ordered W0.5Mo0.5N in P3m1, no. 156 | PBE | volume 11.9 Å³ per atom
NiPTe3 in R-3, no. 148 | rev-vdW-DF2 | volume 23.9 Å³ per atom
ordered Hf0.4Zr0.2Ti0.4O2 in R3m, no. 160 | PET-OMat-S (machine-learned potential) | volume 10.4 Å³ per atom
Mo2WSi6 in C222, no. 21, -4.5% isotropic strain within the (001) plane | PBE | volume 12.8 Å³ per atom
alpha-GeTe in R3m, no. 160 | WC | volume 27.0 Å³ per atom [experiment: GeTe (Fm-3m): volume 26.81 Å³/atom (diffraction)]
IrCuAl2 in P4/mmm | PET-OMat-S (machine-learned potential) | volume 13.5 Å³ per atom
AlB3N4 in Imm2, no. 44, under 6 GPa pressure | rev-vdW-DF2 | volume 8.9 Å³ per atom
PtRuO4 in Cmmm, no. 65, +0.5% uniaxial deformation along [010] | SevenNet-l3i5 (machine-learned potential) | volume 11.2 Å³ per atom
Ta3CN2 in Imm2, no. 44, 33% unlike-species pairs, Imm2 ordering | SevenNet-l3i5 (machine-learned potential) | volume 11.1 Å³ per atom
PtCoSi2 in P2_1, no. 4 | PBE | volume 12.8 Å³ per atom
ZrSe2 in Pca2_1, no. 29 | r²SCAN | volume 23.4 Å³ per atom
Al3ScO6 in Pm, no. 6 | MACE-MPA-0 (machine-learned potential) | volume 10.7 Å³ per atom
SrCsCl3 in Cm, no. 8 | PET-OMAD-S+D3(BJ) (machine-learned potential) (remark: doubtful) | volume 34.0 Å³ per atom
ZrSe in P6_3/mmc, no. 194 | PBEsol | volume 19.3 Å³ per atom
Ni3CoSi8 in Cmmm, no. 65 | GFN1-xTB (tight binding) | volume 14.5 Å³ per atom
ordered In0.5Sc0.5N in P3m1, no. 156 | PET-OMAD-S (machine-learned potential) | volume 14.8 Å³ per atom
Fe4CaP2 in P4_2/mnm, no. 136 | PBE | volume 12.7 Å³ per atom
ordered Mg0.5Hg0.5S in P-4m2, no. 115 | PBEsol | volume 23.9 Å³ per atom
In2O3 in P3_121, no. 152 | r²SCAN | volume 12.3 Å³ per atom [experiment: In2O3 (R-3c): volume 12.61 Å³/atom (diffraction)]
ordered Sr0.5Ca0.5RuO3 in I-42m, no. 121 | PBEsol | volume 11.6 Å³ per atom
ordered SnS0.4Se0.2Te0.4 in I4mm, no. 107, under 1.5 GPa pressure | PBE | volume 28.6 Å³ per atom
AlMo2C MAX phase in P6_3/mmc, no. 194 | PBE | volume 13.4 Å³ per atom
GeS in R3m, no. 160, -3% isotropic strain within the (0001) plane | MACE-MPA-0 (machine-learned potential) (remark: doubtful: it relaxed to a cell whose proportions differ from the given one's by over 8%) | volume 20.9 Å³ per atom [experiment: unstrained GeS (Pnma): volume 20.48 Å³/atom (diffraction)]
cubic perovskite CaSnO3 in Pm-3m | PBEsol | volume 13.0 Å³ per atom [experiment: volume 12.28 Å³/atom (diffraction)]